CHfNbSi (No. 160) / optB88-vdW / V/N: 15.0 Å^3/atom
HfO$_{4}$Si (No. 125) / PBE / V/N: 9.8 Å^3/atom; vs experiment: HfO4Si (I41/amd): volume 10.73 Å³/atom (diffraction)
PbTiSb2 (R3m), -2.4% uniaxial strain along [0001] / PBE / lowest zone-centre optic mode frequency (negative when imaginary): 23.35 cm^-1
La4Y2O9 (C2/m), -2.25% biaxial strain in the (001) plane / r2SCAN / hole eff. mass (directional harmonic avg.): 1.610 mₑ / elastic strain energy: 13.04 meV atom⁻¹ / mean in-plane stress σ$_{∥}$ (positive = tensile): -5.960 GPa
CdZn3Te4 (Cm), -2.25% biaxial strain in the (001) plane, other dimensions held / Stillinger-Weber (force field) / elastic strain energy: 11.06 meV atom⁻¹ / mean in-plane stress σ$_{∥}$ (positive = tensile): -2.771 GPa
AsPReV (No. 156), at 1.5 GPa / LDA / average DOS within approximately ±0.2 eV of the Fermi level: 0.624 states/eV per atom / average band velocity magnitude at E$_{F}$: 3.827 10⁵ m/s
C$_{5}$Ta$_{3}$W$_{2}$ (No. 166) / PET-OMat-S (machine-learned potential) / elastic stiffness constant C$_{44}$: 185.7 GPa / Poisson's ratio from the Hill-averaged bulk and shear moduli: 0.286 / polycrystalline P-wave velocity: 6.118 km s⁻¹ / polycrystalline shear wave velocity: 3.348 km s⁻¹ / Debye temperature from elastic constants: 500.8 K
Al$_{4}$As$_{4}$GaP (No. 160) / PBE / elastic stiffness constant C$_{13}$: 33.34 GPa / elastic stiffness constant C$_{33}$: 139.7 GPa / elastic stiffness constant C$_{44}$: 36.67 GPa / Poisson's ratio from the Hill-averaged bulk and shear moduli: 0.249 / empirically predicted hardness H$_{V}$: 6.268 GPa / polycrystalline P-wave velocity: 5.816 km s⁻¹